{"compound": "ScAlO3 perovskite", "space_group": "Pnma", "method": "PBEsol", "length of lattice vector a [Å]": 5.226, "lattice parameter b [Å]": 7.210, "lattice constant c [Å]": 4.925, "density [g/cm³]": 4.293, "mean NN distance [Å]": 1.926, "shortest O nearest-neighbour distance [Å]": 1.885, "experiment": "a = 5.232, b = 7.204, c = 4.937 Å (diffraction, on the paper's own axes), density = 4.28 g/cm³ (perovskite)"}
{"compound": "KLaHf2O6", "space_group": "P4/mmm", "method": "PBE", "remark": "doubtful", "average electron effective mass [mₑ]": 1.25}
{"compound": "Lu2Pd2Pb", "space_group": "P4/mbm", "method": "r²SCAN", "volume per atom [Å3/atom]": 21.4, "experiment": "volume = 21.07 Å³/atom (diffraction)"}
{"compound": "AlMo", "space_group": "Cmmm", "method": "MACE-MPA-0 (machine-learned potential)", "frequency of the lowest Γ-point optical mode (negative values denote imaginary frequencies) [cm⁻¹]": 93.00}
{"compound": "Lu2Sn2O7", "space_group": "Fd-3m", "method": "MACE-MPA-0 (machine-learned potential)", "volume per atom [Å3/atom]": 12.5}
{"compound": "InAlGa2As2P2", "space_group": "Pm", "method": "PBEsol", "mean bond length between the P site and its 4 nearest neighbours [Å]": 2.420}
{"compound": "SrCr2B2O7", "space_group": "C2", "method": "PBE+U", "length of lattice vector a [Å]": 8.638, "lattice parameter b [Å]": 4.953, "lattice constant c [Å]": 9.387, "β (conventional cell) [degrees]": 116.3}
{"compound": "NiPt", "space_group": "R-3m", "system": "under uniaxial strain of +2.4% in the [0001] direction", "method": "PBE", "density of states N(E) averaged over approximately EF ± 0.2 eV [states/eV per atom]": 1.463, "mean carrier speed at the Fermi energy [10⁵ m/s]": 3.404, "spin polarisation of the electronic states near the Fermi level [%]": -70.33, "highest spin moment of any atom [μ_B]": 0.834, "experiment": "unstrained Ni0.5Pt0.5 (alloy, Fm-3m): ordered moment = 0.28 μB (for Ni, magnetic diffuse neutron scattering)"}
{"compound": "LiO", "space_group": "P-62m", "method": "PBEsol", "remark": "without LO-TO splitting", "maximum zone-center phonon frequency (no LO-TO splitting) [cm⁻¹]": 899, "experiment": "LiO (P63/mmc): highest zone-centre phonon = 790 cm⁻¹ (powder, Raman)"}
{"compound": "TiHf2NbO8", "space_group": "P2", "system": "+0.75% uniaxial strain along [010]", "method": "PBEsol", "remark": "doubtful: the average over energy may be far from the value at the Fermi level itself, and can even change the other way", "density of states N(E) averaged over approximately EF ± 0.4 eV [states/eV per atom]": 0.328, "spin polarisation of the electronic states near the Fermi level [%]": 52.76}
{"compound": "InBN2", "space_group": "P3m1", "system": "at 6 GPa", "method": "PET-OMat-S (machine-learned potential)", "volume per atom [Å3/atom]": 10.4}
{"compound": "SnSSe", "space_group": "P63mc", "method": "PET-OMat-S+D3(BJ) (machine-learned potential)", "volume per atom [Å3/atom]": 24.2}
{"compound": "Cu4Co3Ni", "space_group": "P4/mmm", "method": "MACE-MPA-0 (machine-learned potential)", "volume per atom [Å3/atom]": 11.5}
{"compound": "InAlPSb", "space_group": "Pmm2", "system": "-2% biaxial strain parallel to (001)", "method": "PET-OMat-S (machine-learned potential)", "volume per atom [Å3/atom]": 27.4}
{"compound": "CuAl2", "space_group": "I4/mmm", "method": "PBEsol", "density of states N(E) averaged over approximately EF ± 0.2 eV [states/eV per atom]": 0.382}
{"compound": "Co3O4", "space_group": "Fd-3m", "system": "+0.8% biaxial strain in the (111) plane", "method": "PBEsol", "length of lattice vector a [Å]": 7.994, "density [g/cm³]": 6.264, "mean NN distance [Å]": 1.902, "shortest O nearest-neighbour distance [Å]": 1.898, "d_max from O to its first coordination shell [Å]": 1.909, "strain component in the direction normal to (111) [%]": -0.806, "experiment": "unstrained Co3O4 (Fd-3m): a = 8.065 Å (diffraction), density = 6.07 g/cm³ (288 to 298 K)"}
{"compound": "TaNbCN", "space_group": "R3m", "method": "PBEsol", "density of states N(E) averaged over approximately EF ± 0.2 eV [states/eV per atom]": 0.297, "mean carrier speed at the Fermi energy [10⁵ m/s]": 7.865, "intraband plasma frequency ωp (isotropic average) [eV]": 7.066, "in-plane Drude plasma frequency [eV]": 7.989, "ħω_p,c [eV]": 4.705, "product of resistivity and electron mean free path, averaged over directions [10⁻¹⁶ Ω m²]": 8.530}
{"compound": "KAgSnF6", "space_group": "F-43m", "method": "PBEsol", "computed lowest direct band-gap energy E_dir [eV]": 1.635}
{"compound": "Pt5Al3", "space_group": "Pbam", "system": "-1.2% biaxial strain parallel to (001)", "method": "PBEsol", "computed Eg [eV]": 0.00}
{"compound": "K2Pb2Se5", "space_group": "C2/c", "method": "LDA", "average electron effective mass [mₑ]": 0.17}
{"compound": "ZrTa", "space_group": "P-3m1", "method": "PBE", "density of states N(E) averaged over approximately EF ± 0.2 eV [states/eV per atom]": 1.506, "mean carrier speed at the Fermi energy [10⁵ m/s]": 2.946}
{"compound": "AuCoSn2", "space_group": "P3m1", "system": "+1.5% biaxial strain parallel to (0001)", "method": "r²SCAN", "length of lattice vector a [Å]": 4.170, "lattice constant c [Å]": 15.74, "density [g/cm³]": 10.37, "mean NN distance [Å]": 2.596, "shortest Co nearest-neighbour distance [Å]": 2.365, "d_max from Co to its first coordination shell [Å]": 2.691}
{"compound": "InGaS3", "space_group": "C2/m", "system": "-0.5% biaxial strain in the (001) plane", "method": "HSE06@PBE", "computed Eg [eV]": 1.79, "experiment": "unstrained InGaS3 (P61): band gap = 2.73 eV (imaging spectroscopic ellipsometry)"}
{"compound": "Sr3Mo2O9", "space_group": "R-3c", "system": "under 3 GPa pressure", "method": "PET-OMat-S (machine-learned potential)", "volume per atom [Å3/atom]": 13.2}